As measured, PbCO3 (Pnma) has a = 6.147, b = 5.183, c = 8.499 Å (diffraction, on the paper's own axes). Within r²SCAN0, cerussite (lead carbonate) is found to have an a-axis lattice constant of 6.083 angstrom, a b of 5.164 angstrom and a c-axis lattice parameter of 8.501 angstrom.